We ran r²SCAN on tetragonal ordered Hg0.8Zn0.2Te (#119) and found that its theoretical bandgap is 0.00 eV.
We ran LDA on monoclinic TaPtAs2Cl2 (#6) and found that its theoretical bandgap is 0.00 eV.
When orthorhombic FePtNi2 (#47) (-0.8% biaxial strain parallel to (001)) is calculated with r²SCAN, the theoretical bandgap is 0.00 eV.
When wurtzite gallium phosphide (#186) is calculated with PBEsol, the theoretical bandgap is 1.26 eV. As measured, GaP (wurtzite, P63mc) has a band gap of 2.13 eV (nanostructure, 4 K).
When cubic ordered Al0.75Ga0.25As (#215) is calculated with GW (G0W0 from PBEsol), the theoretical bandgap is 1.79 eV. In experiments on Al0.75Ga0.25As (alloy, F-43m), the band gap is 2.0 eV (300 K, indirect, Schottky barrier photoresponse).
We ran HSE06 on Janus SnSSe (#156) (under 1 GPa pressure) and found that its theoretical bandgap is 1.23 eV. When SnSSe (alloy, P-3m1) is measured, the band gap is 1.59 eV (nanostructure, diffuse reflectance).
When defect chalcopyrite cadmium gallium selenide (#82) is calculated with HSE06@PBE, the theoretical bandgap is 2.26 eV. Measurements on it find a band gap of 2.43 eV.
When cubic Ba3GeSe4 (#221) (using the Ba3GeS4 cell parameters) is calculated with HSE06@PBE (remark: doubtful: the k-mesh, or the interpolation on it, may be too coarse), the theoretical bandgap is 1.55 eV.
When rhombohedral Zn2GaSc3O8 (#166) (using the Zn2GaAl3O8 cell parameters) is calculated with HSEsol, the theoretical bandgap is 5.46 eV.
We ran PBEsol on SnGe3 (P-4m2) (+1% biaxial strain in the (110) plane) and found that its theoretical bandgap is 0.00 eV.
We ran r2SCAN+rVV10 on rhombohedral ZrTaNb2N4 (#166) (under 12 GPa pressure) and found that its theoretical bandgap is 0.00 eV.
We ran optB88-vdW on CsAu (Pm-3m) (-0.75% uniaxial strain along [111]) and found that its theoretical bandgap is 0.96 eV. In experiments on unstrained CsAu (CsCl type, Pm-3m), the optical gap is 2.6 eV (298 K).